Simulation summary

| Compound | Symmetry | Method | Volume per atom [Å³/atom] | experiment |
|---|---|---|---|---|
| Y2Ag7O2IBr7Cl | I4mm | r2SCAN | 23.4 | - |
| CsBaBi2O6 | Fm-3m | r2SCAN+rVV10 | 16.0 | - |
| Bi2Sc2ThLaSb2 | R-3m | r2SCAN | 30.4 | - |
| HfNb2ON4 | Cmc21 | r2SCAN | 13.2 | - |
| Cu4Pr3Ba | Pmmm | r2SCAN+rVV10 | 26.5 | - |
| Ta2W3Sb2 | I4/mmm | r2SCAN | 19.8 | - |
| AgCa | Cmcm | r2SCAN+rVV10 | 26.3 | volume = 27.22 Å³/atom (diffraction) |
| ordered TaW0.5Mo1.5 | Amm2 | r2SCAN | 16.3 | - |
| half-Heusler AgMgSb | - | r2SCAN | 24.6 | AgMgSb (I-4c2): volume = 22.27 Å³/atom (diffraction) |
| HgBi2S4 | C2/m | r2SCAN+D4 | 25.6 | - |
| Sn2Ag2Si3P6 | I-42m | r2SCAN | 21.0 | - |
| Zr3N2 | R-3m | PBEsol | 14.2 | - |
| Ge2Se3 | P-3m1 | vdW-DF-cx | 21.7 | - |
| Zn2MgO3 | Cmc2_1 | HSE06 | 11.9 | - |
| Hf4Cr3Na2Si3O24 | C2 | r2SCAN | 15.5 | - |
| BiHgAu3Ca | R3m | r2SCAN | 22.1 | - |